Simulation summary

Calculations on PtTe (space group R-3m, No. 166) with r2SCAN+D3(BJ) yield a density of states within about 0.2 eV of the Fermi energy of 0.442 states/eV per atom and an average Fermi velocity of 8.295 10⁵ m/s.

With r²SCAN, we obtain for HfAuCd2 (space group F-43m) a nearest-neighbor distance averaged over all atoms of 2.933 Å, a unit-cell parameter a of 6.773 Å and an avg. NN distance at the Cd site (8 neighbors) of 2.933 Å.

Calculations on calcium stannate (CaSnO3) (space group R-3, No. 148) ((0001)-plane biaxial strain: +2%) with r²SCAN yield a min. optical phonon freq. at Γ (imag. as negative) of 155.4 cm⁻¹, an orientationally averaged electronic relative permittivity ε_r,∞ of 3.648, a polarization-averaged long-wavelength refractive index of 1.910 and an optical birefringence (extraordinary minus ordinary) of -0.111.

Calculations on TaRuRhNi (space group Pmmm, No. 47) with HSE06 yield a density of states within about 0.2 eV of the Fermi energy of 0.443 states/eV per atom and an average Fermi velocity of 4.993 10⁵ m/s.

Calculations on sulfur trioxide (SO3) (space group P21/c, No. 14) ((010)-plane biaxial strain: +1%) with evGW@r2SCAN yield a calculated E_g of 10.34 eV.

With HSE06+D3, we obtain for Sr2SI2 (space group P-3m1, No. 164) a V/N of 37.7 Å³/atom.

With PBEsol+DMFT, we obtain for RhCuTe4 (space group P2/m, No. 10) (-0.8% [100] uniaxial strain) a largest screened d-shell local moment in the paramagnetic phase of 0.035 μ_B, a maximum instantaneous local moment of a d shell of 1.144 μ_B and a quasi-particle mass in units of the bare band mass of 1.020.

With HSE06, we obtain for Zn4SSe3 (space group P-43m) (at 2 GPa) a calculated min. direct gap of 2.719 eV.

Calculations on Sc3As2Bi (space group P-3m1, No. 164) with PBEsol yield a V/N of 21.7 Å³/atom.

With PET-OMat-S (machine-learned potential), we obtain for Ta4GaAlC2 (space group P-6m2) a Hill-averaged shear modulus G_H of 104.6 GPa, an isotropic Young's modulus in the Voigt–Reuss–Hill (VRH) scheme of 264.4 GPa, a C11 of 312.2 GPa, a C12 of 103.6 GPa, a C13 of 141.6 GPa and a C33 of 281.4 GPa.

Calculations on Tl2Ga2S3Te (space group P3m1) (at 2 GPa) with GW (G₀W₀@PBE) yield a calculated min. direct gap of 0.261 eV.

Calculations on YTa2Ru3 (space group P4/mmm, No. 123) with HSE06 yield an enthalpy of formation of -0.59 eV per atom.

With DD-RSH-CAM+SOC, we obtain for HfTiSn2C4 (space group P3m1, No. 156) ((11-20)-plane biaxial strain: -3%) a calculated min. direct gap of 2.013 eV.

With rSCAN, we obtain for orthorhombic perovskite strontium plumbate (remark: doubtful: it includes the strain energy of another functional's geometry) an enthalpy of formation of -1.98 eV per atom. As measured, SrPbO3 (Pnma) has a formation enthalpy of -949.4 kJ/mol (powder, 298.15 K, isoperibol solution calorimetry in 6M HCl).

Calculations on Cd2AgGaTe4 (space group I-42m, No. 121) with PET-OMAD-S (machine-learned potential) yield an enthalpy of formation of -0.29 eV per atom.

With PBEsol, we obtain for HfZrGe2O8 (space group I-4m2) a static relative permittivity of 14.3.